{"compound": "HfGeO4", "space_group": "Cmmm, No. 65", "method": "GGA-PBEsol", "hole effective mass (harmonic mean over directions) [mₑ]": 1.673, "isotropic shear modulus μ (Hill approximation) [GPa]": 115.5, "Hill-averaged Young's modulus [GPa]": 297.2, "ν_VRH": 0.287, "isotropic aggregate VP [km s⁻¹]": 6.998}
{"compound": "AgTaO3", "space_group": "R-3c, No. 167", "system": "under uniaxial strain of -0.75% in the [0001] direction", "method": "HSE06", "calculated minimum vertical band gap [eV]": 3.322}
{"compound": "shandite Ni3Pb2S2", "system": "+3% biaxial strain in (0001), no Poisson relaxation", "method": "SCAN", "strain energy [meV/atom]": 14.36, "mean in-plane stress σ∥ (positive = tensile) [GPa]": 4.153}
{"compound": "AgWO3", "space_group": "Pm-3m, No. 221", "method": "GGA-PBE", "density of states within about 0.2 eV of the Fermi energy [states/eV per atom]": 0.226}
{"compound": "WMoS4", "system": "sheet, -0.75% uniaxial strain in its plane, at right angles to a shortest lattice vector", "method": "GGA-PBEsol", "ionization energy [eV]": 5.81}
{"compound": "AlPO4", "space_group": "I-4, No. 82", "system": "-2% isotropic strain within the (001) plane", "method": "GGA-PBEsol", "remark": "without LO-TO splitting", "top zone-centre optical mode [cm^-1]": 1084}
{"compound": "ordered Sc0.8In0.2N", "space_group": "I4/m, No. 87", "method": "MACE-MPA-0 (machine-learned potential)", "remark": "without LO-TO splitting", "top zone-centre optical mode [cm^-1]": 533}
{"compound": "GeTe", "system": "2D sheet, strained -0.5% along both in-plane axes", "method": "GGA-PBEsol", "ionization energy [eV]": 3.98}
{"compound": "Fe3PbSn", "space_group": "R-3m, No. 166", "method": "SevenNet-l3i5 (machine-learned potential)", "elastic stiffness constant C44 [GPa]": 23.38}
{"compound": "La3Si2N3O4", "space_group": "I-4m2, No. 119", "method": "GGA-PBEsol", "calculated E_gap [eV]": 1.11}
{"compound": "TiAl2", "space_group": "Cmmm", "system": "-0.75% biaxial strain in the (001) plane", "method": "GGA-PBEsol", "average volume per atom [Å³ per atom]": 15.4, "lab value": "unstrained TiAl2 (Cmmm): volume 16.09 Å³/atom (diffraction)"}
{"compound": "InGa3Sb4", "space_group": "R3m", "system": "on the lattice of InAl3Sb4", "method": "GGA-PBE", "lowest optical phonon frequency at Γ (imaginary shown as negative) [cm^-1]": 30.66}
{"compound": "wurtzite MgTe", "space_group": "P63mc", "system": "started as wurtzite", "method": "LDA", "calculated E_gap [eV]": 2.48, "lab value": "band gap 3.49 eV (β, wurtzite, direct)"}
{"compound": "wurtzite AlAs", "space_group": "P63mc", "method": "LDA", "lattice constant a [angstrom]": 3.982, "length of lattice vector c [angstrom]": 6.547, "crystal density [g/cm3]": 3.764, "mean nearest-neighbor separation [angstrom]": 2.442, "smallest first-neighbour distance of aluminum [angstrom]": 2.442, "first-shell Al bond distance (max.) [angstrom]": 2.451, "lab value": "AlAs (F-43m): density 3.73 g/cm³ (300 K)"}
{"compound": "ZrSnSe4", "space_group": "P2/m", "method": "PBE+D3(BJ)", "lowest optical phonon frequency at Γ (imaginary shown as negative) [cm^-1]": 34.04}
{"compound": "ScAlO3", "space_group": "R3c", "method": "MACE-MPA-0 (machine-learned potential)", "remark": "without LO-TO splitting", "top zone-centre optical mode [cm^-1]": 694}